Simulation summary

Q: What does PBEsol give for wurtzite CdSe (P63mc)?
A: The V/N is 28 Å3/atom.
Experiment gives CdSe (P63mc) a volume of 28.05 Å³/atom (diffraction).

Task: estimate the r2SCAN result for Sn3SeTe2 (C2/m).
Answer: V/N 31 Å3/atom

Task: estimate the PET-OMAD-S (machine-learned potential) result for In2GaAl3P3As3 (Cm).
Answer: V/N 23 Å3/atom

Task: estimate the r2SCAN result for CuPt-ordered GaAlAs2.
Answer: V/N 23 Å3/atom

Q: What does PET-OMat-S (machine-learned potential) give for Al2Cu (P2/m)?
A: The V/N is 14 Å3/atom.
Experimentally, Al2Cu (I4/mcm) has a volume of 14.96 Å³/atom (diffraction).

Q: What does PBE give for Y2TaNbO8 (P2)?
A: The V/N is 13 Å3/atom.

Q: What does PBE+D3(BJ) give for TiSnSe4 (P2/m)?
A: The V/N is 23 Å3/atom.

Task: estimate the PBEsol result for LuZr (Cm).
Answer: V/N 25 Å3/atom

Task: estimate the PBE result for MgZnO2 (P-4m2).
Answer: V/N 12 Å3/atom

Q: What does PBE give for γ′-AlNi3 (Pm-3m)?
A: The V/N is 11 Å3/atom.

Task: estimate the r2SCAN result for ScGaO3 (Pnma).
Answer: V/N 10 Å3/atom

Task: estimate the LAK result for zinc-blende GeC.
Answer: V/N 12 Å3/atom

Q: What does PET-OMat-S (machine-learned potential) give for PbSi4C5 (R3m)?
A: The V/N is 12 Å3/atom.

Q: What does PBEsol give for Ba2AlNbO6 (P4/mmm)?
A: The V/N is 13 Å3/atom.

Task: estimate the PBE result for PtCoOSe (R3m).
Answer: V/N 14 Å3/atom

Task: estimate the SevenNet-0 (machine-learned potential) result for ZnSnBi2 (R3m).
Answer: V/N 36 Å3/atom

Q: What does PBE+U give for BaSrTi2O6 (R3m)?
A: The V/N is 13 Å3/atom.

Task: estimate the rVV10 result for Ge2SiN4 (R3m).
Answer: V/N 10 Å3/atom

Task: estimate the PET-OMat-S (machine-learned potential) result for VNiSi (F-43m).
Answer: V/N 14 Å3/atom

Q: What does SevenNet-0 (machine-learned potential) give for Nb2O5 (Pbam) (remark: doubtful: it relaxed to a cell whose proportions differ from the given one's by over 8%)?
A: The V/N is 19 Å3/atom.
In the lab, Nb2O5 (C2/c) shows a volume of 11.91 Å³/atom (diffraction).

Q: What does PBE give for Ca2ZrTiO6 (C2/m)?
A: The V/N is 12 Å3/atom.

Q: What does PBE give for Na8HfO6 (R-3)?
A: The V/N is 13 Å3/atom.

Task: estimate the PBEsol result for W2CoB2 (Immm).
Answer: V/N 10 Å3/atom
As measured, W2CoB2 (Immm) has a volume of 10.26 Å³/atom (diffraction).

Q: What does PET-OMat-S (machine-learned potential) give for CSi7 (Cm)?
A: The V/N is 17 Å3/atom.

Task: estimate the rigid-ion Morse (force field) result for Sr2ZrTiO6 (P4/mmm).
Answer: V/N 13 Å3/atom

Q: What does PBE+D3(BJ) give for InSbTe3 (R3m)?
A: The V/N is 31 Å3/atom.

Task: estimate the PET-MAD-S 1.6 (machine-learned potential) result for AuAg9In2 (Cmmm).
Answer: V/N 18 Å3/atom

Task: estimate the PET-OMAD-S+D3(BJ) (machine-learned potential) result for Sn3SeS5 (R3).
Answer: V/N 21 Å3/atom

Task: estimate the PBEsol result for MnP-type NiSi (Pnma).
Answer: V/N 12 Å3/atom
As measured, NiSi (Pnma) has a volume of 12.09 Å³/atom (diffraction).

Q: What does MACE-MPA-0 (machine-learned potential) give for Al3GaPAs2Sb (Cm)?
A: The V/N is 24 Å3/atom.

Q: What does SevenNet-l3i5+D3(BJ) (machine-learned potential) give for SnSb2Se2Te2 (R3m)?
A: The V/N is 29 Å3/atom.

Task: estimate the r2SCAN result for PdPt3 (Pm-3m).
Answer: V/N 15 Å3/atom